DFT results

- YInN2 (I41/amd): GGA-PBEsol cell volume per atom 13.5 Å^3/atom
- SnReS4, two-dimensional crystal: RPBE (remark: doubtful) density of states within about 0.2 eV of the Fermi energy 0.170 states/eV per atom
- TaSiAs (P4/nmm, #129), -0.5% biaxial strain in the (001) plane: GGA-PBE density of states within about 0.2 eV of the Fermi energy 0.238 states/eV per atom
- ordered Si0.5Ge0.125Sn0.375 (Cm, #8), +2.4% biaxial strain in the (001) plane: GGA-PBE density of states within about 0.2 eV of the Fermi energy 0.041 states/eV per atom, elastic strain energy 9.103 meV/atom, average in-plane stress (tensile positive) 2.261 GPa
- VS2, sheet: PET-OMat-S (machine-learned potential) minimum optical phonon frequency ω_min at the Γ point (imaginary modes negative) 198.1 cm⁻¹
- ordered Hf0.25Zr0.75O2 (Pmm2, #25), -1% biaxial strain in the (001) plane: GGA-PBEsol effective mass of electrons 0.81 m0
- Cs3KRb2Cl3Br3 (Cmm2, #35), +3.6% biaxial strain in the (010) plane, other dimensions held: GGA-PBE effective mass of electrons 0.36 m0
- B20 RuGe (P213): HSE (remark: doubtful: the step to a band edge, which was taken from another method's bands, may not hold here) calculated energy band gap 0.58 eV [observed: band gap = 0.15 eV (B20 cubic, ceramic, electrical resistivity)]
- zinc blende AlAs (F-43m, #216), -1.5% biaxial strain in the (110) plane: GGA-PBEsol total (electronic + ionic) dielectric constant 11.4 [observed: unstrained AlAs (zincblende, F-43m): static permittivity = 10]
- NiAs-type MnTe, +0.8% biaxial strain in the (0001) plane: GGA-PBE calculated energy band gap 0.00 eV [observed: unstrained MnTe (B8, P63/mmc): optical gap = 1.3 eV]
- In2AlAs2Sb (P3m1, #156): PET-MAD-S 1.6 (machine-learned potential) minimum optical phonon frequency ω_min at the Γ point (imaginary modes negative) 36.09 cm⁻¹
- CuPt-ordered GaAs0.5Sb0.5 (R3m, #160): GGA-PBEsol ΔE_f -0.19 eV/atom